Computed values

We ran MN12-L on Cu (biaxially strained by +1.5% in the (110) plane, cell otherwise fixed) and found that its calculated band gap is 0.00 eV. Measurements on unstrained Cu (Fm-3m) find a band gap of 0 eV (a metal, no gap).
We ran HSE06 on KRb2BP2 [I4/mmm] and found that its calculated band gap is 1.84 eV.
We ran HSE06 on SnPbS2 [Pm, #6] (remark: doubtful: the cells may differ in a second way, such as a distortion that only some of them made, so their differences needn't come from the stated change) and found that its calculated band gap is 0.99 eV. As measured, SnPbS2 (Pnma) has an optical gap of 1.05 eV.
We ran RS-DDH on Pb3SnO6 [R-3, #148] (+2% uniaxial strain parallel to [11-20]) and found that its calculated band gap is 1.77 eV.
We ran HSE06 on ordered In0.6Al0.4P0.6As0.4 [R3m, #160] (P = 6 GPa) and found that its calculated band gap is 1.47 eV.
We ran HSE06 on ordered BaSrTiTe1.5Se2.5 [P1, #1] and found that its calculated band gap is 2.52 eV.
When Cs2SnCl4I2 [I4/mmm, #139] is calculated with TASK, the calculated band gap is 2.29 eV.
We ran r2SCAN+rVV10+SOC on Li2PbGeS4 [I-42m, #121] and found that its calculated band gap is 1.75 eV. Experiment gives Li2PbGeS4 (I-42m) an optical gap of 2.41 eV (reported as an indirect gap, at an unstated temperature).
We ran BEEF-vdW on Zn7S6Se [R3m, #160] and found that its calculated band gap is 1.48 eV.
We ran r²SCAN on delafossite AgAlO2 [R-3m, #166] (+0.75% isotropic strain within the (10-10) plane) and found that its calculated band gap is 1.78 eV. Measurements on unstrained AgAlO2 (R-3m) find an optical gap of 3.6 eV (powder, diffuse reflectance).
We ran GGA-PBEsol on FeCo3Pd2 [P2/m] (on the lattice of FeCo3Ni2) and found that its calculated band gap is 0.00 eV.
We ran optB88-vdW on monoclinic Cu2GeS3 (+1.6% uniaxial strain parallel to [001]) and found that its calculated band gap is 0.20 eV. In experiments on unstrained Cu2GeS3 (Cc), the band gap is 1.59 eV (exciton photoluminescence).
We ran HSE06 on MgCd3Hg2Te6 [P3m1, #156] and found that its calculated band gap is 0.84 eV.
When MnPd5 [P-62m] (+4.5% shear strain between [1-100] and [11-20]) is calculated with HSE06 (remark: not the ground state), the calculated band gap is 0.00 eV.
When CoCuAl2 [Cmme, #67] is calculated with MN12-SX, the calculated band gap is 0.00 eV.
We ran r2SCANh on ordered Sr0.5Ca0.5S [P4/mmm, #123] (+1.5% isotropic strain within the (001) plane) and found that its calculated band gap is 3.49 eV.